First-principles data

orthorhombic TiSnBa2Se6 [Pmm2] was studied in PBE, where its volume per atom equals 31.2 Å3/atom.

Within rSCAN, luzonite AlGa3As4 [P-43m] is found to have a volume per atom of 22.9 Å3/atom.

marcasite-type RuAs2 was studied in PBE, where its volume per atom equals 17.2 Å3/atom. In the lab, it shows a volume of 16.61 Å³/atom (diffraction).

cubic Cs2TeBrF6 [Fm-3m] was studied in PBEsol, where its volume per atom equals 24.5 Å3/atom.

hexagonal MoWS4 [P-6m2] (-2.4% strain applied along the [11-20] axis) was studied in PBE+D3(BJ), where its volume per atom equals 17.1 Å3/atom.

cubic NiFe2Si [F-43m] (at a pressure of 5 GPa) was studied in PBEsol, where its volume per atom equals 10.5 Å3/atom.

Within PET-OMat-S (machine-learned potential), tetragonal Zn2FeCr [P4/mmm] (remark: not the ground state) is found to have a volume per atom of 13.5 Å3/atom.

C [R-3m] (+0.8% biaxial strain in the (0001) plane) was studied in GFN1-xTB (tight binding), where its volume per atom equals 8.8 Å3/atom. In experiments on unstrained C (Fd-3m), the volume is 5.67 Å³/atom (313 K, diffraction).

Within MEAM (force field), cubic Al [Fm-3m] (at a pressure of 6 GPa) is found to have a volume per atom of 15.5 Å3/atom. Experimentally, Al (Fm-3m) at ambient pressure has a volume of 16.41 Å³/atom (diffraction).

Within PBE, monoclinic GeC [Pm] is found to have a volume per atom of 12.6 Å3/atom.

Within PBEsol, Ti3Ta2NbC6 [P3m1] is found to have a volume per atom of 10.5 Å3/atom.

cubic Ni21Ti2B6 [Fm-3m] was studied in PBE, where its volume per atom equals 9.9 Å3/atom.

Within SevenNet-l3i5 (machine-learned potential), rhombohedral AlGaSc2O6 [R3] is found to have a volume per atom of 10.7 Å3/atom.

tetragonal SnSi7 [P-4m2] was studied in r²SCAN, where its volume per atom equals 21.7 Å3/atom.

Within PET-OMat-S+D3(BJ) (machine-learned potential), trigonal GaInP2 [P3m1] (+1.5% (0001) biaxial strain) is found to have a volume per atom of 23.4 Å3/atom.

rhombohedral RuTiO3 [R-3] was studied in PBE, where its volume per atom equals 10.5 Å3/atom.

Within PBE, orthorhombic Ti2BaSrO6 [Amm2] is found to have a volume per atom of 12.8 Å3/atom.

Within PBEsol, orthorhombic Ge3Si5 [Amm2] (+2% (100) biaxial strain) is found to have a volume per atom of 21.6 Å3/atom.

orthorhombic WBi2O6 [Cmce] was studied in r²SCAN, where its volume per atom equals 13.5 Å3/atom. In the lab, WBi2O6 (Pca21) shows a volume of 13.53 Å³/atom (296 K, diffraction).

Within PBEsol+D3, zinc-blende GaAs is found to have a volume per atom of 22.8 Å3/atom. In experiments on it, the volume is 22.59 Å³/atom (diffraction).

tetragonal NbPO5 [P4/nmm] was studied in PET-OMAD-S (machine-learned potential), where its volume per atom equals 12.1 Å3/atom. Experiment gives NbPO5 (P4/n) a volume of 11.97 Å³/atom (diffraction).

Within PBEsol, orthorhombic SnGeSi [Imm2] (+3% strain applied along the [100] axis) is found to have a volume per atom of 25.7 Å3/atom.

Within r²SCAN, monoclinic TaNi6Ir2Si3 [Pm] is found to have a volume per atom of 12.0 Å3/atom.

Within PBE, tetragonal NbTi3 [I4/mmm] is found to have a volume per atom of 17.5 Å3/atom.